DFT results

compound  space group  expt.  theory  result
NaY2CuS4  C2/m, No. 12  -  r²SCAN  net magnetization 0.0 Bohr magnetons per atom
Na3Co2S2Cl3  I4/mmm, No. 139  -  r2SCAN+rVV10  ΔH_f -1.4 eV atom⁻¹
HgPtCl6  R-3, No. 148  -  r2SCAN+rVV10  D_calc 5.52 g/cm^3; energy relative to competing phases 15 meV atom⁻¹; crystal binding energy relative to isolated atoms 2.55 eV atom⁻¹
Cu3PS4  P-43m, No. 215  Cu3PS4 (Pmn21): volume 17.52 Å³/atom (diffraction)  r2SCANh  cell volume per atom 23 Å^3/atom
Na2PdF4  I4/mmm, No. 139  -  r2SCAN+rVV10  largest local moment 0.07 Bohr magnetons
CsPSe4  C2/m  -  r2SCAN+rVV10  net magnetization 0.0 Bohr magnetons per atom
Th2NF5  I41/amd, No. 141  -  r2SCAN+rVV10  cell volume per atom 14 Å^3/atom
Rb2CuHgBr6  P-1, No. 2  -  r2SCAN+rVV10  cell volume per atom 30 Å^3/atom
Lu3Y(BO3)4  R3m  -  r²SCAN  D_calc 6.61 g/cm^3; energy relative to competing phases 231 meV atom⁻¹; crystal binding energy relative to isolated atoms 6.91 eV atom⁻¹
PbCu3O4  Imma, No. 74  -  r²SCAN  net magnetization 0.0 Bohr magnetons per atom
Ca2VO4  P21/c, No. 14  -  r2SCAN+U  D_calc 3.50 g/cm^3; energy relative to competing phases 46 meV atom⁻¹
OsPTe  P21/c, No. 14  -  r²SCAN  D_calc 10.25 g/cm^3; energy relative to competing phases -54 meV atom⁻¹; crystal binding energy relative to isolated atoms 5.02 eV atom⁻¹
MgMn6Ge6  P6/mmm, No. 191  -  GGA-PBE  ΔH_f -0.1 eV atom⁻¹
Li2BeIrO4  P4/nmm, No. 129  -  r²SCAN  cell volume per atom 11 Å^3/atom
Li11Co6O16(O2)  P1  -  r2SCAN+U  D_calc 4.17 g/cm^3; energy relative to competing phases 93 meV atom⁻¹
CsPdCl3  Ibam, No. 72  -  r2SCAN+rVV10  net magnetization 0.0 Bohr magnetons per atom